DFT results

HSE06+D3 predicts that bismuth selenide bromide (BiSeBr) in P63mc, #186 (remark: without LO-TO splitting) has a highest Γ-point phonon frequency of 192 cm^-1. Experiment gives BiSeBr (Pnma) a highest zone-centre phonon of 180 cm⁻¹ (film, Raman).
r²SCAN predicts that MnAl in Pm-3m (-1% biaxial strain in the (111) plane) has a net magnetization of 1.62 μB per atom.
PET-OMat-S (machine-learned potential) gives ZnAl6SnN8 in P-42m (remark: without LO-TO splitting) a highest Γ-point phonon frequency of 764 cm^-1.
PBEsol predicts that Pb5S2SnTe4 in Pm, #6 has a lowest zone-center optical phonon frequency (negative if imaginary) of 28.42 cm^-1.
PBEsol gives muriate of potash (KCl) in Cmcm, #63 a static dielectric constant κ of 3.9. Measurements on KCl (face-centered cubic, Fm-3m) find a static permittivity of 4.68 (at 1 MHz).
optB88-vdW predicts that Sr4GeSI2 in P2/m has an average volume per atom of 35.8 Å³/atom.
PBEsol gives Cu2Ru3W in P4/mmm, #123 (on the lattice of WPt3Cu2) a c-axis resistivity–mean free path product of 11.36 10⁻¹⁶ Ω m².
PET-OMat-S (machine-learned potential) predicts that Eu2CdBi2 in Cmc21 (remark: without LO-TO splitting) has a highest Γ-point phonon frequency of 121 cm^-1.